Computed values

* CaTe2O5 [P21/c]: r2SCAN+D3 lattice constant a 9.386 Å, lattice constant b 5.661 Å, lattice constant c 11.035 Å, cell angle β 115.12 degrees
* KTaO3 (potassium metatantalate) [Pm-3m, no. 221]: r2SCAN isotropic shear modulus 135 GPa, isotropic Young's modulus 334 GPa, isotropic Poisson's ratio 0.234, elastic constant C11 462 GPa, elastic constant C12 82.9 GPa, elastic constant C13 82.9 GPa [lab value: shear modulus 124 GPa, Young's modulus 316 GPa, Poisson's ratio 0.27, C11 393.6 GPa, C12 103 GPa (cubic, single crystal, 298 K)]
* rock-salt manganous sulfide: HSEsol lattice constant a 5.151 Å [lab value: a = 5.223 Å (rock salt)]
* Nb3Au [Pm-3n]: vdW-DF-cx volume 17.4 Å³ per atom [lab value: volume 17.66 Å³/atom (diffraction)]
* Ru2CeSi2 [I4/mmm, no. 139]: BEEF-vdW formation energy -0.85 eV per atom
* alpha-alane (aluminum trihydride): HSE06 theoretical band gap 3.50 eV [lab value: optical gap 3.72 eV (powder, UV-vis diffuse reflectance absorption edge)]
* epsilon-iron monosilicide [P2_13, no. 198]: r2SCAN elastic constant C33 371 GPa, elastic constant C44 140 GPa, elastic constant C66 140 GPa [lab value: C44 125.2 GPa (single crystal, 300 K)]
* rock-salt LaP [Fm-3m], on the r2SCAN+rVV10 structure: HSE06 with spin-orbit coupling theoretical band gap 0.07 eV
* MnP-type palladium monogermanide [Pnma, no. 62]: MS2 lattice constant a 5.743 Å, lattice constant b 3.535 Å, lattice constant c 6.205 Å [lab value: a = 5.8, b = 3.5 Å (powder, X-ray diffraction, on the paper's own axes)]
* Sn2ZnSr2OS6 [P-42_1m, no. 113]: r2SCAN0 theoretical least direct gap 4.27 eV [lab value: band gap 3.52 eV]
* Fe4LaSb12 [Im-3, no. 204]: rVV10 volume 23.6 Å³ per atom
* zinc-blende GaP [F-43m]: r2SCAN elastic constant C33 142 GPa, elastic constant C44 73.2 GPa, elastic constant C66 73.2 GPa [lab value: C44 70.33 GPa (single crystal, 300 K)]